Calculated properties

At the PET-OMat-S (machine-learned potential) level, Hf₄C₃N [R-3m, rhombohedral] (+2.4% (11-20) biaxial strain, out-of-plane dimension fixed) shows an elastic strain energy of 24.84 meV atom⁻¹ and an average in-plane normal stress (+ tensile, − compressive) of 12.70 GPa. According to PBE, Y₂Fe₅Ni₅ [Amm2, orthorhombic] (+3% biaxial strain parallel to (001)) has a density of electronic states g(E) within roughly 0.4 eV on either side of the Fermi level of 0.990 states/eV per atom, an electron spin polarization in an energy window around E_F of -54.37 %, a largest atomic spin magnetic moment of 2.548 Bohr magnetons and an average in-plane normal stress (+ tensile, − compressive) of 6.000 GPa. At the PBEsol level, CdAl₄ [R-3m, rhombohedral] (uniaxial strain ∥ [11-20]: +1%) shows a length of lattice vector c of 36.01 angstrom, a density ρ of 4.208 g/cc, a mean nearest-neighbour distance of 2.835 angstrom, a shortest Al–X distance (X in the first shell) of 2.812 angstrom, a distance from aluminum to the furthest atom in its first coordination sphere of 3.077 angstrom and an average transverse strain of -0.476 %. According to PBE, B2 PtTi has a volume per atom of 16.1 Å3/atom. Experimentally, PtTi (Pm-3m) has a volume of 16.26 Å³/atom (diffraction). According to PBEsol, ScInAlGaN₄ [Imma, orthorhombic] (+1.6% biaxial strain parallel to (010)) has a hole conductivity effective mass (directional harmonic mean) of 0.571 mₑ, an elastic strain energy of 7.404 meV atom⁻¹ and an average in-plane normal stress (+ tensile, − compressive) of 7.220 GPa. According to r²SCAN, TiSi₂O₆ [C2, monoclinic] has a heat of formation of -3.09 eV per atom. According to rVV10, Co₂NiIn [I4/mmm, tetragonal] (-1.2% biaxial strain parallel to (001)) has a total magnetic moment per atom of 0.81 Bohr magnetons per atom. According to PBEsol, Ru (-1.5% biaxial strain parallel to (10-10)) (remark: without LO-TO splitting) has a highest Γ-point phonon frequency of 296 cm^-1.